DFT results

rev-vdW-DF2 predicts that AuS [Fm-3m] has a ΔH_f of 0.07 eV/atom.

When C2H3N (Cmc21) is measured, the volume is 10.74 Å³/atom (206 K, diffraction). HSE06+D3 predicts that β-acetonitrile (C2H3N) [Cmc2_1] has a volume per atom of 10.1 Å³/atom.

PET-OMat-S (machine-learned potential) gives Hf3B2 [P4/mbm] (on the lattice of Ta3B2) a Hill-averaged shear modulus G_H of 111.6 GPa, an aggregate Young's modulus Y (VRH) of 290.9 GPa, an elastic stiffness c11 of 402.9 GPa, an elastic stiffness c12 of 162.6 GPa, an elastic stiffness c13 of 203.9 GPa and an elastic stiffness c33 of 291.9 GPa.

r2SCAN+D3(BJ) predicts that MoTiS4 [P-6m2] (-1% (0001) biaxial strain) has a DOS within ~0.2 eV of E_F of 0.236 states/eV per atom, a strain energy per atom of 3.201 meV per atom and an avg. in-plane stress (+ = tension) of -2.623 GPa.

Measurements on InP (P63mc) find an electron mass of 0.078 m_e (nanostructure, along c, magneto-photoluminescence up to 29 T). optB86b-vdW gives wurtzite InP (strained +1.5% in shear between [0001] and [1-100]) an electron effective mass m* of 0.05 mₑ.

r2SCAN+rVV10 gives MoNb2Se4Te2 [P3m1] a DOS within ~0.2 eV of E_F of 0.756 states/eV per atom.

As measured, N2 (solid, Pa-3) at ambient pressure has a density of 1.026 g/cm³ (solid at low temperature). r2SCAN+D3(BJ) predicts that N [P2_1] (pressurized to 2 GPa) has a lattice constant b of 6.103 Å, a ρ_calc of 1.480 g/cm3, a shortest N nearest-neighbour distance of 1.106 Å, a maximum distance from N to its first-shell neighbors of 1.106 Å and a ΔV/V_0 of -19.07 %.

DFT (PBEsol) gives Bi2O2S [Pnnm] (+0.5% (100) biaxial strain) a volume per atom of 17.5 Å³/atom.

SevenNet-l3i5 (machine-learned potential) gives Au3AgSn4 [R3] a volume per atom of 23.0 Å³/atom.

DFT (r2SCAN) predicts that ordered Sn0.25Si0.75O2 [C2] (+4.5% (001) biaxial strain, out-of-plane dimension fixed) (remark: doubtful: the cells may differ in a second way, such as a distortion that only some of them made, so their differences needn't come from the stated change) has a harmonic average of the effective mass of holes over crystal directions of 4.685 mₑ and a strain energy per atom of 3.172 meV per atom.

vdW-DF-cx predicts that GaFe2Mn4Ge [Pmmm] has a calculated band gap of 0.00 eV.

DFT (LDA) predicts that D0a Pt3Nb (+1% (001) biaxial strain) has a calculated band gap of 0.00 eV.

LC-ωPBE gives C6H8Al2O4 [P-1] (pressurized to 1.5 GPa) a calculated E_g^dir of 9.764 eV.

HSE06+D3(BJ) predicts that C10H20MgO12 [P-1] has a calculated band gap of 4.26 eV.

DD-r2SCANH gives C2H9N11O8 [C2/c] (pressurized to 1 GPa) a calculated E_g^dir of 6.342 eV.

PET-OMAD-S (machine-learned potential) gives AlAg2MgBa [F222] (ordered, space group F222) a compression modulus of 45 GPa.